First-principles data

Crystal	Space group	System	Functional	Remark	Result	experiment
rhombohedral GeI2	R-3m, No. 166	-	r²SCAN	-	electronic permittivity by r2SCAN 6.92	-
tetragonal Hg2PI	P-4m2, No. 115	-	r²SCAN	-	net moment 0.00 μB per atom	-
rhombohedral BiPb3ScTh3	R3m, No. 160	-	r²SCAN	-	logarithmic mean energy of the phonons that couple in r2SCAN 10.7 meV; product of λ and the phonons' mean square energy in r2SCAN 18 meV²	-
orthorhombic GaMgLi	Pnma, No. 62	NM calculation	r²SCAN	-	density 3.18 g/cm³; cohesive energy 2.27 eV/atom; states at Fermi level 0.197 per eV per atom	-
hexagonal K4Ca3C5O15	P-62m, No. 189	-	G₀W₀@r2SCAN	-	least direct gap by G0W0 from r2SCAN 8.19 eV; excess of the least direct gap over the band gap by G0W0 from r2SCAN 0.03 eV	-
tetragonal Sc2Cu2Sr3O5S2	I4/mmm, No. 139	-	r²SCAN	-	energy of formation -2.65 eV per atom	-
trigonal Al2ScSe3Br2	P-3m1, No. 164	-	r2SCAN+D4	-	calculated least direct gap 0.99 eV	-
monoclinic Zr3Sc2S7	C2/m, No. 12	-	r²SCAN	-	width of the clear window above the lowest plasmon 0.00 eV; width of the hyperbolic range of photon energy 0.00 eV; chroma C* 11; lightness L* 51; redness a* 10; yellowness b* 2	-
tetragonal BS4	I41/amd, No. 141	-	r2SCAN+rVV10	-	volume 21.5 Å³ per atom	-
orthorhombic IrGe	Pnma, No. 62	-	r²SCAN	-	volume 15.7 Å³ per atom	volume 15.37 Å³/atom (diffraction)
SrCl2	Pnma	-	HSE06	-	calculated band gap 6.80 eV	SrCl2 (Fm-3m): band gap 7.5 eV (Cl K and L2)
orthorhombic CsSbB2O6	Pna21, No. 33	-	r²SCAN	-	calculated band gap 3.61 eV	-
hexagonal Th4Si3Te2	P-6m2, No. 187	-	r²SCAN	the magnetic order is undecided	largest atomic moment 0.06 μB; magnetisation 0.03 T; lead of parallel spins over the best other order 3 meV per magnetic atom	-
monoclinic IrSiS	P21/c, No. 14	-	r²SCAN	-	net moment 0.00 μB per atom	-
cubic BaCsAs	F-43m, No. 216	-	r2SCAN+rVV10	-	density 4.37 g/cm³; energy above competing phases 185 meV/atom; cohesive energy 2.86 eV/atom	-
Bi4CdSe7	P-3m1	-	a switching path	-	ideal switching field 0.0 MV/cm	-
BaCaH3	Pm-3m	-	r²SCAN	-	energy of formation -0.49 eV per atom	-
orthorhombic BiPd4As3	Imm2, No. 44	-	r²SCAN	-	volume 18.5 Å³ per atom	-
monoclinic HgRbF3	P21/m, No. 11	-	HSE06	-	calculated band gap 4.10 eV	-
tetragonal ThPbO3	P4/mmm, No. 123	-	r²SCAN	-	density 9.92 g/cm³; energy above competing phases 1678 meV/atom; cohesive energy 4.79 eV/atom; states at Fermi level 0.83 per eV per atom	-
trigonal Ga2Sb2Te5	P3m1, No. 156	-	r2SCAN+rVV10	without LO-TO splitting	top optical phonon 277 cm⁻¹	-
rhombohedral Hg3Ge	R-3m, No. 166	-	GGA-PBE	-	calculated band gap 0.00 eV	-
orthorhombic TlHCO2	Pnna, No. 52	-	r²SCAN	-	net moment 0.00 μB per atom	-
CsCl-type MgY	-	-	r²SCAN	-	calculated band gap 0.00 eV	-